- ordered NaCl₀.₈Br₀.₂ (No. 166): BLYP theoretical smallest direct gap 4.330 eV
- WO₂Cl₂ (No. 26), ε_[100] = -3%, uniaxial: rev-vdW-DF2 theoretical smallest direct gap 1.944 eV; vs observed: unstrained WO2Cl2 (Cc): band gap = 2.8 eV (UV-vis diffuse reflectance)
- LaYO₃ (No. 156), ε_biax = +1% in the (0001) plane: PBE0@PBE theoretical smallest direct gap 6.998 eV
- LiNO3 (R-3c): PBE+D3(BJ) theoretical smallest direct gap 3.386 eV
- rhombohedral MoS₂, ε_biax = -1% in the (0001) plane: DFT-r2SCAN theoretical smallest direct gap 2.022 eV
- AlN (No. 194), relaxed from the NiAs structure type: GW (G₀W₀@PBE) theoretical smallest direct gap 6.487 eV; vs observed: AlN (F-43m): smallest direct gap = 5.93 eV (film, spectroscopic ellipsometry)
- ordered GaP₀.₂₅As₀.₇₅ (No. 8): HSE06+D3(BJ) theoretical smallest direct gap 1.353 eV; vs observed: GaP0.25As0.75 (alloy, F-43m): band gap = 1.72 eV (film, photoluminescence)
- BaSr₂Ti₃O₉ (No. 65): TPSS theoretical smallest direct gap 2.281 eV